First-principles data

compound, symmetry, case, method, remark, result, observed
monoclinic BeHgS2Se2Zn2, P2, "+1.5% shear, axes [001] and [010]", GGA-PBEsol, -, computed VBM–CBM gap 1.07 eV, -
tetragonal Ag3PS4, I-42m, -, PET-OMAD-S (machine-learned potential), -, formation energy from the elements -0.19 eV/atom, -
cubic BCu6Sn2, Fm-3m, -, GGA-PBEsol, doubtful, DOS near E_F (about ±0.2 eV) 0.344 states/eV per atom, -
tetragonal Ta2VW3, P4/mmm, -, PET-MAD-S 1.6 (machine-learned potential), -, formation energy from the elements -0.08 eV/atom, -
monoclinic Br2ClInSr, P2_1/m, +1.2% isotropic strain within the (001) plane, GGA-PBEsol, -, cell volume per atom 32.7 Å^3/atom, -
TiTa3N4, P-6m2, -, PET-OMAD-S (machine-learned potential), -, formation energy from the elements -1.32 eV/atom, -
hexagonal HfN6Ta2V3, P-6m2, -, optB86b-vdW, -, cell volume per atom 9.8 Å^3/atom, -
zinc-blende SeZn, F-43m, +3% [110] uniaxial strain, Stillinger-Weber (force field), -, strain energy per atom 5.148 meV atom⁻¹; axial stress under uniaxial loading (tensile positive) 2.555 GPa, -
hexagonal close-packed Rh, -, under 4 GPa, MN15-L, -, computed VBM–CBM gap 0.00 eV, "Rh (Fm-3m) at ambient pressure: band gap 0 eV (a metal, no gap)"
ScTiAu4Al2, P4/mmm, -, MACE-MPA-0 (machine-learned potential), -, G_VRH 28.31 GPa; E_Hill 78.92 GPa; elastic stiffness constant C11 179.3 GPa; elastic stiffness constant C12 80.32 GPa; elastic stiffness constant C13 113.9 GPa; elastic stiffness constant C33 139.8 GPa, -
tetragonal AgIn5La, P4/mmm, -, HSE, without LO-TO splitting, top zone-centre optical mode 153 cm⁻¹, -
trigonal ordered Zn0.5Cd0.5HOCl, P3m1, -, BEEF-vdW, -, cell volume per atom 15.3 Å^3/atom, -
cubic Cd3Nb, Pm-3m, -, GGA-PBEsol, -, formation energy from the elements 0.11 eV/atom, -
MgHgSe2, P4/mmm, -, PET-OMat-S (machine-learned potential), -, highest Γ-point phonon frequency of the simulation cell 158.7 cm⁻¹; ΔH_mix relative to MgSe (Fm-3m) and HgSe (Fm-3m) 41.56 meV atom⁻¹, -
ZrPtNiCu, Pmmm, -, GGA-PBEsol, without LO-TO splitting, top zone-centre optical mode 227 cm⁻¹, -
ε-InSe, -, -1.2% isotropic strain within the (0001) plane, r2SCAN+D4, -, computed VBM–CBM gap 1.06 eV, "unstrained InSe (P-6m2): band gap 1.31 eV (4 K, near-band-edge photoluminescence peak)"
SnSi3CGe3, R3m, -, r²SCAN, -, formation energy from the elements 0.19 eV/atom, -
TiAuB, Cmcm, -, PET-OMAD-S (machine-learned potential), without LO-TO splitting, top zone-centre optical mode 803 cm⁻¹, -
hexagonal Pt2Sc3Sn3, P-62m, -, PET-OMat-S (machine-learned potential), -, G_VRH 41.95 GPa; E_Hill 108.7 GPa; elastic stiffness constant C11 149.5 GPa; elastic stiffness constant C12 57.97 GPa; elastic stiffness constant C13 70.84 GPa; elastic stiffness constant C33 108.0 GPa, -
monoclinic ordered CsCuTe0.75Se0.25, Cm, -1.5% [100] uniaxial strain, evGW@r2SCAN, -, computed minimum direct energy gap 2.406 eV, -
triclinic Br5LiSn2, P1, -, GGA-PBEsol, -, directional harmonic mean hole mass ⟨1/m_h*⟩⁻¹ 0.585 m_e, -
orthorhombic As3In5O2S, Pmm2, +0.8% [100] uniaxial strain, GGA-PBEsol, without LO-TO splitting, top zone-centre optical mode 498 cm⁻¹, -
monoclinic KNa2Sc3Se6, Cm, -, GGA-PBEsol, doubtful, effective mass of electrons 0.76 m_e, -
trigonal Cd2S2SeSn, P3m1, -, PET-OMat-S (machine-learned potential), -, lowest q = 0 optical phonon frequency ν_opt (minus sign if imaginary) 23.24 cm⁻¹, -
tetragonal AlAsGa2P2, I-4m2, -, r²SCAN, -, unit-cell parameter a 3.913 angstrom; c lattice constant 16.56 angstrom; calculated density 3.972 g/cm³; avg. NN distance r_NN 2.385 angstrom, -
orthorhombic CoNbTa, Imma, -, r2SCAN+rVV10, "doubtful: a missing or small moment may come from starting with too little spin, or none", formation energy from the elements 0.03 eV/atom, -
tetragonal FeSiY, P4/nmm, -, mBEEF, -, formation energy from the elements -0.55 eV/atom, -
monoclinic C4O6, P2_1/c, -, SevenNet-0+D3(BJ) (machine-learned potential), doubtful: it relaxed to a cell whose proportions differ from the given one's by over 8%; without LO-TO splitting, top zone-centre optical mode 1992 cm⁻¹, -
tetragonal O6SrTa2, P4/mmm, -, evGW0@PBEsol, -, computed minimum direct energy gap 4.474 eV, "O6SrTa2 (orthorhombic, Pnma): band gap 4.4 eV"
tetragonal BInN2, P-4m2, -, GGA-PBEsol, -, bulk modulus B_0 219 GPa, -
hexagonal InMn, P6/mmm, -, SevenNet-0 (machine-learned potential), -, lowest q = 0 optical phonon frequency ν_opt (minus sign if imaginary) 43.56 cm⁻¹, -
rhombohedral Hf2PtV3, R-3m, +0.75% [0001] uniaxial strain, OFR2, -, computed VBM–CBM gap 0.00 eV, -